Simulation summary

| Crystal | Space group | System | experimental value | Functional | Remark | Result |
|---|---|---|---|---|---|---|
| Hg₅ZnSe₅Te | #143 | - | - | Stillinger-Weber (force field) | - | volume 28.0 Å³ per atom |
| bis(methylammonium) hexafluorosilicate | #15 | at 3 GPa | - | r2SCAN+D3(BJ) | without LO-TO splitting | maximum zone-center phonon frequency (no LO-TO splitting) 3473 cm^-1 |
| Ca2PbO3 | P-3m1 | - | - | DFT-LDA | - | single-crystal elastic constant C13 81.36 GPa; single-crystal elastic constant C33 215.2 GPa; single-crystal elastic constant C44 78.66 GPa; polycrystalline Poisson's ratio ν (Hill average) 0.255; longitudinal sound speed in the polycrystalline material 5.809 km s⁻¹; isotropic aggregate VS 3.330 km s⁻¹ |
| NiPd₂Co | #139 | - | - | r2SCAN meta-GGA | doubtful: it relaxed to a cell whose proportions differ from the given one's by over 8%; without LO-TO splitting | maximum zone-center phonon frequency (no LO-TO splitting) 252 cm^-1 |
| C₇H₄Br₂O | #11 | - | - | HSE06+D3 | - | lattice parameter a 4.085 Å; lattice parameter b 14.87 Å; c 6.153 Å; ρ 2.346 g/cm³; average nearest-neighbor distance 1.259 Å; β (conventional cell) 91.82 degrees |
| V₄Nb₄Mo | #139 | - | - | DFT (PBEsol) | - | volume 15.2 Å³ per atom |
| Sr₂MnZnO₂SeS | #156 | - | - | DFT (PBEsol) | doubtful: a reported test of magnetic order or of stability may not show what is said of it | net spin moment 0.62 μB/atom |
| Ni₂Se₃ | #166 | - | - | rVV10 | - | E_f -0.19 eV atom⁻¹ |
| TiCrAs | #189 | - | - | r2SCAN meta-GGA | - | lattice parameter a 6.595 Å; c 3.326 Å; ρ 6.950 g/cm³; average nearest-neighbor distance 2.478 Å |
| GaAlP₂ | #12 | - | - | DFT (PBEsol) | - | hole conductivity effective mass (directional harmonic mean) 0.309 m_0; Hill shear modulus 47.19 GPa; VRH Young's modulus 117.8 GPa; polycrystalline Poisson's ratio ν (Hill average) 0.248; HV (empirical estimate) 7.126 GPa |
| Cu₄FeAl₅ | #123 | - | - | DFT-LDA | - | R(589 nm) 69.43 %; refractive index at a wavelength of 589 nm 2.897; 589 nm extinction coefficient 4.766; refractive index at a wavelength of 193 nm 1.187; 193 nm extinction coefficient 2.189 |
| RhNiAl | #156 | - | - | HSE06 hybrid DFT | doubtful | volume 13.3 Å³ per atom |
| Mn₂₃C₆ | #225 | at 1.5 GPa | - | DFT (PBEsol) | doubtful | incompressibility 273 GPa |
| C₆H₈N₂O₂ | #14 | - | - | rVV10 | without LO-TO splitting | maximum zone-center phonon frequency (no LO-TO splitting) 3104 cm^-1 |
| PbAgAsS4 | I-4 | - | - | HSE06 hybrid DFT | - | ρ 4.127 g/cm³; average nearest-neighbor distance 2.327 Å; lattice parameter a 6.631 Å; c 9.484 Å; Pb-site bond length averaged over the 4 nearest neighbours 2.885 Å |
| Ag₃TlZrS₄ | #215 | in the unit cell of Ag₃TlTiS₄ | - | DFT (PBEsol) | - | me* 0.57 m_0 |
| Li₂MgSnTe₄ | #82 | - | - | HSE06 hybrid DFT | - | calculated band gap Eg 2.04 eV |
| MoSi₇C₈ | #156 | - | - | r2SCAN meta-GGA | - | lattice parameter a 3.087 Å; c 20.64 Å; ρ 3.788 g/cm³; average nearest-neighbor distance 1.894 Å |
| In₃Al₃As₂Sb₄ | #156 | - | - | N12-SX | - | calculated band gap Eg 0.30 eV |
| HgMg₂Zn₂STe₄ | #1 | - | - | HLE16 | - | me* 0.20 m_0 |
| Hf₂Zr₂RuRh₃ | #6 | Amm2 chemical order, 40% hetero-pairs | - | DFT (PBEsol) | - | volume 17.3 Å³ per atom |
| Cu₂HgSiSeS₂Te | #8 | uniaxially strained by +3% along [001] | - | SevenNet-l3i5 (machine-learned potential) | - | volume 23.0 Å³ per atom |
| 1T-SnSe2 | P-3m1 | +1.5% biaxial strain in the (10-10) plane | unstrained SnSe2 (1T layered hexagonal (trigonal), P-3m1): band gap 1.0 eV (optical absorption) | HSE06+D3 | - | calculated band gap Eg 1.35 eV |
| SrFe₂HfO₆ | #187 | - | - | PET-OMat-S (machine-learned potential) | without LO-TO splitting | maximum zone-center phonon frequency (no LO-TO splitting) 678 cm^-1 |
| ScCu₃AlO₆ | #160 | - | - | MACE-MPA-0 (machine-learned potential) | - | incompressibility 158 GPa |
| Cr₂Ru | #164 | - | - | rVV10 | doubtful: it includes the strain energy of another functional's geometry | E_f 0.16 eV atom⁻¹ |
| Fe₄CoNi₁₅ | #123 | uniaxially strained by -3% along [110] | - | HSE06 hybrid DFT | - | net spin moment 1.38 μB/atom |
| Zn3Hg5S8 | Pm | on the lattice of Zn3Cd5S8 | - | r2SCAN meta-GGA | - | calculated band gap Eg 0.58 eV |
| BaAuSn | #194 | - | - | PET-OMat-S (machine-learned potential) | - | Hill shear modulus 14.20 GPa; VRH Young's modulus 38.01 GPa; polycrystalline Poisson's ratio ν (Hill average) 0.338; longitudinal sound speed in the polycrystalline material 2.765 km s⁻¹; isotropic aggregate VS 1.368 km s⁻¹; θD from the mean sound velocity 142.5 K |
| Fe₇Pd | #139 | in the unit cell of Fe₇Ni | - | HSE12s | - | N(E) within ~0.2 eV of EF 0.328 states/eV per atom; spin polarization near the Fermi level -40.52 %; maximum site-projected spin moment 3.263 Bohr magnetons |
| SnGe₃C | #44 | - | - | MACE-MPA-0 (machine-learned potential) | - | E_f 0.38 eV atom⁻¹ |
| MnFe6Co | P4/mmm | - | - | DFT (PBEsol) | - | E_f 0.03 eV atom⁻¹ |